Computed values

Task: estimate the r2SCAN+rVV10 result for half-Heusler ZrPtSn.
Answer: ρ_calc 10.47 g cm⁻³, decomposition energy (negative if stable) -252 meV/atom and cohesive energy per atom 6.34 eV per atom

Task: estimate the r2SCAN+rVV10 result for LiReNiAl3 [P4mm].
Answer: magnetic moment per atom 0.00 Bohr magnetons per atom

Q: What does r2SCAN+rVV10 give for LaLuAl2O6 [Pmn2_1, no. 31]?
A: The ρ_calc is 7.39 g cm⁻³, the decomposition energy (negative if stable) is 41 meV/atom and the cohesive energy per atom is 6.99 eV per atom.

Q: What does r2SCAN+rVV10 give for Zn(OH)2·H2O [P2_1/m, no. 11]?
A: The mean atomic volume is 8.4 Å³ per atom.

Task: estimate the PBE result for Ba2Ir [P4_2/mnm, no. 136].
Answer: mean atomic volume 41.1 Å³ per atom

Task: estimate the PBEsol result for the Al–MgS–InP(110) heterostructure with 2 atomic planes of MgS.
Answer: work of separation 1.23 J m⁻² and slope parameter S 0.48

Q: What does HSE06 give for KCdP [P4/nmm, no. 129]?
A: The theoretical smallest direct gap is 1.29 eV.

Task: estimate the PBEsol result for InSe: monolayer InSe with 2 O added and 1 Se removed, structure a282ea.
Answer: energy relative to the starting structure 0.08 eV

Q: What does r2SCAN give for LuSbO4 [P2/c]?
A: The mean atomic volume is 12.4 Å³ per atom.

Task: estimate the r2SCAN+rVV10 result for pyrite-type ZnO2.
Answer: mean atomic volume 9.5 Å³ per atom

Task: estimate the r2SCAN result for BaPtSi3 [I4mm].
Answer: ΔEf -0.64 eV per atom

Experiment gives HfNiGa2 (I4mm) a volume of 15.16 Å³/atom (diffraction).
Task: estimate the r2SCAN result for HfNiGa2 [I4mm].
Answer: mean atomic volume 15.0 Å³ per atom